We ran PET-MAD-S 1.6 (machine-learned potential) on ordered Mg$_{0.75}$Zn$_{0.25}$O (Pmmm) (8 GPa) and found that its mean lattice thermal conductivity at 300 K is 26.75 W/(m K) and its mean lattice thermal conductivity at 300 K with a single isotope of each element is 28.19 W/(m K).

When zinc-blende ZnS is calculated with DFT-PBEsol (remark: doubtful), the mean lattice thermal conductivity at 300 K is 41.23 W/(m K). In experiments on it, the thermal conductivity is 0.26 W/(cm K) (zincblende, 300 K).

We ran PET-OMat-S (machine-learned potential) on lithium oxide (Fm$\bar{3}$m) (+3% [111] uniaxial strain) and found that its mean lattice thermal conductivity at 300 K is 15.96 W/(m K), its lattice thermal conductivity across the c axis at 300 K is 17.02 W/(m K), its lattice thermal conductivity along the c axis at 300 K is 13.84 W/(m K) and its mean lattice thermal conductivity at 300 K with a single isotope of each element is 16.36 W/(m K).

When AlB$_2$N$_3$ (Cmc2$_1$) is calculated with PET-OMat-S (machine-learned potential), the mean lattice thermal conductivity at 300 K is 99.25 W/(m K) and the mean lattice thermal conductivity at 300 K with a single isotope of each element is 103.9 W/(m K).

We ran DFT-r2SCAN on zinc hexafluorotitanate (R$\bar{3}$) (remark: doubtful: two programs disagree under PBEsol) and found that its mean lattice thermal conductivity at 300 K is 3.631 W/(m K), its lattice thermal conductivity across the c axis at 300 K is 3.259 W/(m K), its lattice thermal conductivity along the c axis at 300 K is 4.376 W/(m K) and its mean lattice thermal conductivity at 300 K with a single isotope of each element is 3.641 W/(m K).

We ran PET-OMat-S (machine-learned potential) on MgMoN2 (P63/mmc) (+1% uniaxial strain along [0001]) and found that its mean lattice thermal conductivity at 300 K is 48.04 W/(m K), its lattice thermal conductivity across the c axis at 300 K is 59.67 W/(m K), its lattice thermal conductivity along the c axis at 300 K is 24.78 W/(m K) and its mean lattice thermal conductivity at 300 K with a single isotope of each element is 57.02 W/(m K).

We ran DFT-r2SCAN on chalcopyrite zinc silicon phosphide and found that its mean lattice thermal conductivity at 300 K is 27.22 W/(m K), its lattice thermal conductivity across the c axis at 300 K is 25.38 W/(m K), its lattice thermal conductivity along the c axis at 300 K is 30.89 W/(m K) and its mean lattice thermal conductivity at 300 K with a single isotope of each element is 28.21 W/(m K).

We ran PET-MAD-S 1.6 (machine-learned potential) on ordered AlP$_{0.5}$As$_{0.5}$ (Pmc2$_1$) (6 GPa) and found that its mean lattice thermal conductivity at 300 K is 57.08 W/(m K) and its mean lattice thermal conductivity at 300 K with a single isotope of each element is 57.08 W/(m K).

We ran DFT-r2SCAN on zinc silicate (I$\bar{4}$2d) and found that its mean lattice thermal conductivity at 300 K is 10.49 W/(m K), its lattice thermal conductivity across the c axis at 300 K is 10.17 W/(m K), its lattice thermal conductivity along the c axis at 300 K is 11.14 W/(m K) and its mean lattice thermal conductivity at 300 K with a single isotope of each element is 10.76 W/(m K).

When hexagonal chromium disilicide is calculated with PET-OMat-S (machine-learned potential), the mean lattice thermal conductivity at 300 K is 19.66 W/(m K), the lattice thermal conductivity across the c axis at 300 K is 18.07 W/(m K), the lattice thermal conductivity along the c axis at 300 K is 22.84 W/(m K) and the mean lattice thermal conductivity at 300 K with a single isotope of each element is 20.45 W/(m K). Experimentally, it has a thermal conductivity of 6.28 W/(m K), a thermal conductivity of 10.5 W/(m K) (single crystal, in the basal plane, 300 K, less the electrons' part) and a thermal conductivity of 14.5 W/(m K) (single crystal, along c, 300 K, less the electrons' part).

When wurtzite beryllium selenide (P6$_3$mc) is calculated with PET-OMAD-S (machine-learned potential), the mean lattice thermal conductivity at 300 K is 91.67 W/(m K), the lattice thermal conductivity across the c axis at 300 K is 92.42 W/(m K), the lattice thermal conductivity along the c axis at 300 K is 90.16 W/(m K) and the mean lattice thermal conductivity at 300 K with a single isotope of each element is 207.2 W/(m K).

We ran PET-MAD-S 1.6+D3(BJ) (machine-learned potential) on tellurium trioxide (R$\bar{3}$c) (-3% (0001) biaxial strain) and found that its mean lattice thermal conductivity at 300 K is 70.99 W/(m K), its lattice thermal conductivity across the c axis at 300 K is 60.49 W/(m K), its lattice thermal conductivity along the c axis at 300 K is 91.98 W/(m K) and its mean lattice thermal conductivity at 300 K with a single isotope of each element is 74.41 W/(m K).

When Zn$_2$MgO$_3$ (I4/mmm) (-1.6% (001) biaxial strain) is calculated with DFT-r2SCAN, the mean lattice thermal conductivity at 300 K is 14.74 W/(m K), the lattice thermal conductivity across the c axis at 300 K is 16.90 W/(m K) and the mean lattice thermal conductivity at 300 K with a single isotope of each element is 15.06 W/(m K).

We ran PET-OMAD-S (machine-learned potential) on Al$_2$GaP$_3$ (Imm2) and found that its mean lattice thermal conductivity at 300 K is 36.48 W/(m K) and its mean lattice thermal conductivity at 300 K with a single isotope of each element is 37.21 W/(m K).

When B4P2AsSb (Pmm2) is calculated with PET-MAD-S 1.6 (machine-learned potential) (remark: doubtful), the mean lattice thermal conductivity at 300 K is 165.5 W/(m K) and the mean lattice thermal conductivity at 300 K with a single isotope of each element is 191.6 W/(m K).

When indium antimonide is calculated with DFT-PBEsol, the mean lattice thermal conductivity at 300 K is 13.91 W/(m K) and the mean lattice thermal conductivity at 300 K with a single isotope of each element is 14.00 W/(m K). In experiments on it, the thermal conductivity is 0.17 W/(cm K), or 17 W/(m K) (273 K).

When yttrium orthovanadate (I4$_1$/amd) is calculated with DFT-r2SCAN, the mean lattice thermal conductivity at 300 K is 9.336 W/(m K), the lattice thermal conductivity across the c axis at 300 K is 8.212 W/(m K), the lattice thermal conductivity along the c axis at 300 K is 11.58 W/(m K) and the mean lattice thermal conductivity at 300 K with a single isotope of each element is 9.347 W/(m K). When it is measured, the thermal conductivity is 8.9 W/(m K) (in the basal plane, 295 K, quasi-one-dimensional flash method) and the thermal conductivity is 9.5 W/(m K) (single crystal, along c, undoped, approximate literature average).

When CdBeSeTe (Pmm2) is calculated with PET-OMAD-S (machine-learned potential), the mean lattice thermal conductivity at 300 K is 9.454 W/(m K) and the mean lattice thermal conductivity at 300 K with a single isotope of each element is 9.811 W/(m K).

We ran DFT-PBEsol on ordered Zn$_{0.5}$Cd$_{0.5}$Te (P$\bar{4}$m2) (superlattice with a 4 + 4 repeat) and found that its mean lattice thermal conductivity at 300 K is 4.206 W/(m K), its lattice thermal conductivity across the c axis at 300 K is 4.662 W/(m K), its lattice thermal conductivity along the c axis at 300 K is 3.294 W/(m K) and its mean lattice thermal conductivity at 300 K with a single isotope of each element is 4.285 W/(m K). Experiment gives Zn0.5Cd0.5Te (alloy, F-43m) a thermal conductivity of 2.473 W/(m K) (295 K, photopyroelectric diffusivity and effusivity).

When CuAu-type copper indium diselenide is calculated with DFT-r2SCAN, the mean lattice thermal conductivity at 300 K is 7.893 W/(m K), the lattice thermal conductivity across the c axis at 300 K is 8.279 W/(m K), the lattice thermal conductivity along the c axis at 300 K is 7.121 W/(m K) and the mean lattice thermal conductivity at 300 K with a single isotope of each element is 7.950 W/(m K). In the lab, CuInSe2 (I-42d) shows a thermal conductivity of 3.7 W/(m K) (298 K). In the lab, CuInSe2 (chalcopyrite, I-42d) shows a thermal conductivity of 3.7 W/(m K) (300 K).

When Cu$_2$BeSiSe$_4$ (I$\bar{4}$2m) is calculated with PET-OMAD-S (machine-learned potential), the mean lattice thermal conductivity at 300 K is 8.734 W/(m K), the lattice thermal conductivity across the c axis at 300 K is 9.489 W/(m K), the lattice thermal conductivity along the c axis at 300 K is 7.224 W/(m K) and the mean lattice thermal conductivity at 300 K with a single isotope of each element is 8.964 W/(m K).

We ran PET-OMat-S+D3(BJ) (machine-learned potential) on chalcopyrite zinc tin phosphide (I$\bar{4}$2d) (-1% (001) biaxial strain) and found that its mean lattice thermal conductivity at 300 K is 40.40 W/(m K), its lattice thermal conductivity across the c axis at 300 K is 39.76 W/(m K), its lattice thermal conductivity along the c axis at 300 K is 41.69 W/(m K) and its mean lattice thermal conductivity at 300 K with a single isotope of each element is 46.88 W/(m K). Experiment gives unstrained ZnSnP2 (I-42d) a thermal conductivity of 4.2 W/(m K) (polycrystal, 300 K, flash thermal diffusivity).

We ran PET-MAD-S 1.6 (machine-learned potential) on Al$_3$GaP$_2$As$_2$ (Pmm2) (3 GPa) and found that its mean lattice thermal conductivity at 300 K is 40.41 W/(m K) and its mean lattice thermal conductivity at 300 K with a single isotope of each element is 40.87 W/(m K).

We ran PET-OMat-S (machine-learned potential) on ordered In$_{0.25}$Al$_{0.75}$Sb (P$\bar{4}$3m) (1 GPa) and found that its mean lattice thermal conductivity at 300 K is 15.30 W/(m K) and its mean lattice thermal conductivity at 300 K with a single isotope of each element is 15.43 W/(m K).